First-principles data

cinnabar-type mercury selenide ([11-20]–[1-100] shear strain: +2.4%) was studied in r²SCAN+D3(BJ) (remark: doubtful: two programs disagree under rev-vdW-DF2), where its calculated band gap equals 1.03 eV. As measured, unstrained HgSe (F-43m) has a band gap of 0.0 eV (zero-gap material). Within r²SCAN+rVV10, NbSn2S2Se4 (space group C2/m) is found to have a density of 5.375 g/cm³, a mean distance to the nearest neighbour of 2.587 Å, a lattice constant a of 13.82 Å, a lattice constant b of 3.646 Å, a lattice constant c of 8.951 Å and a β of the conventional cell of 103.3 °. WRh (space group Pmma) was studied in r²SCAN+SOC, where its energy of formation equals -0.14 eV per atom. Within PET-OMat-S (machine-learned potential), TiTa2NiAl8 (space group Fmmm) (Fmmm order with 100% unlike pairs) is found to have a shear modulus (Hill average) of 64.22 GPa, a Young's modulus (Hill average) of 163.8 GPa, a highest zone-centre vibration of the computed cell of 398.8 cm⁻¹, an energy relative to the Pmm2 order of 22.65 meV/atom, a Poisson's ratio (Hill average) of 0.275 and a longitudinal speed of sound in a polycrystal of 5.830 km/s. Within r²SCAN, ScPt2Au (space group P4/mmm) is found to have a density of states within about 0.2 eV of the Fermi level of 0.117 states/eV per atom. Ti2Cr (space group I4/mmm) (+3% biaxial strain in the (001) plane, other dimensions held) was studied in LDA (VWN), where its density of states within about 0.2 eV of the Fermi level equals 1.846 states/eV per atom and its mean Fermi velocity equals 2.220 10⁵ m/s. Within WC, GaAl2As3 (space group P3m1) (at the lattice parameters of GaAl2P3) is found to have a hole mass (harmonic mean over directions) of 0.216 m_e. Ru3Co2Al5 (space group R-3m) was studied in PET-OMat-S (machine-learned potential), where its lowest optical phonon at the zone centre (negative if imaginary) equals 112.2 cm⁻¹. In2Ge2S7 (space group Fd-3m) was studied in r²SCAN, where its volume equals 20.5 Å³ per atom. kyanite (Al2SiO5) (space group P-1) (-1.6% strain applied along the [100] axis) was studied in PET-OMAD-S (machine-learned potential), where its volume equals 9.2 Å³ per atom. When unstrained Al2SiO5 (P-1) is measured, the volume is 9.17 Å³/atom (diffraction). La2Ni4CuSi3 (space group P-4m2) was studied in rSCAN (remark: doubtful: it includes the strain energy of another functional's geometry), where its energy of formation equals -0.64 eV per atom. Pt2FeNi (space group Imm2) was studied in SevenNet-0 (machine-learned potential), where its lowest optical phonon at the zone centre (negative if imaginary) equals -52.02 cm⁻¹.